PBEsol gives B2 PtAl (Pm-3m) a volume of 14.3 Å³/atom.

PBEsol predicts that HgZnSiSe2S2 (P-4) (-1.5% biaxial strain in the (110) plane) has a volume of 22.2 Å³/atom.

EAM (force field) predicts that MgPt (No. 198) has a volume of 18.0 Å³/atom.

PET-OMAD-S (machine-learned potential) gives W3Al5 (No. 47) a volume of 15.0 Å³/atom.

PBE+rVV10L gives SnSi5 (No. 156) a volume of 22.6 Å³/atom.

Measurements on BaSe (Fm-3m) find a volume of 35.94 Å³/atom (diffraction). LDA gives rock-salt barium monoselenide a volume of 34.1 Å³/atom.

When unstrained PbO (P4/nmm) is measured, the volume is 19.65 Å³/atom (30 K, diffraction). rev-vdW-DF2 gives tetragonal lead monoxide (-1% biaxial strain in the (001) plane) a volume of 20.4 Å³/atom.

PET-OMAD-S (machine-learned potential) predicts that SrBaHf2O6 (No. 123) (-1% uniaxial strain along [110]) has a volume of 14.0 Å³/atom.

PBEsol gives Pb2Hg3S5 (No. 119) (-1% biaxial strain in the (001) plane) a volume of 28.6 Å³/atom.

PBEsol predicts that AgIn (No. 123) (+2% biaxial strain in the (110) plane) has a volume of 20.1 Å³/atom.

PET-OMat-S (machine-learned potential) predicts that WNbAl10 (No. 149) has a volume of 15.8 Å³/atom.

SCAN predicts that HgGeSe2 (No. 31) (-2.4% biaxial strain in the (001) plane) (remark: doubtful: it relaxed to a cell whose proportions differ from the given one's by over 8%) has a volume of 24.1 Å³/atom.

PBEsol gives TaNbN2 (P3m1) a volume of 12.8 Å³/atom.

PET-OMAD-S (machine-learned potential) predicts that Ca2GaSi (No. 38) has a volume of 24.2 Å³/atom.

MACE-MPA-0 (machine-learned potential) predicts that BaCaYNbO6 (No. 216) has a volume of 15.2 Å³/atom.

PET-MAD-S 1.6 (machine-learned potential) predicts that Au7In3Sn2Bi3 (No. 156) (-0.5% biaxial strain in the (0001) plane) has a volume of 24.5 Å³/atom.

PET-OMAD-S (machine-learned potential) predicts that SrAlGeH (No. 156) has a volume of 18.7 Å³/atom.

SevenNet-l3i5+D3(BJ) (machine-learned potential) gives K2Au2GeSe4 (No. 70) a volume of 27.7 Å³/atom.

Measurements on HfN (Fm-3m) find a volume of 11.53 Å³/atom (diffraction). PBEsol predicts that WC-type hafnium mononitride has a volume of 11.6 Å³/atom.

r2SCAN gives Sr2CuCl4I2 (No. 139) (at 3 GPa) (remark: doubtful) a volume of 29.1 Å³/atom.

Experiment gives unstrained BaTiO3 (R3m) a volume of 12.84 Å³/atom (diffraction). PBE predicts that barium titanium oxide (BaTiO3) (No. 87) (-2% biaxial strain in the (001) plane) has a volume of 15.3 Å³/atom.

Measurements on unstrained Rb2SnO2 (P212121) find a volume of 24.10 Å³/atom (diffraction). PBE predicts that Rb2SnO2 (No. 19) (-0.5% biaxial strain in the (001) plane) has a volume of 25.7 Å³/atom.

PBE gives Sn3As4 (No. 176) a volume of 33.7 Å³/atom.

Experiment gives NaNO3 (R-3c) a volume of 12.50 Å³/atom (diffraction). PBEsol predicts that nitratine (nitrate of soda) (No. 167) has a volume of 12.4 Å³/atom.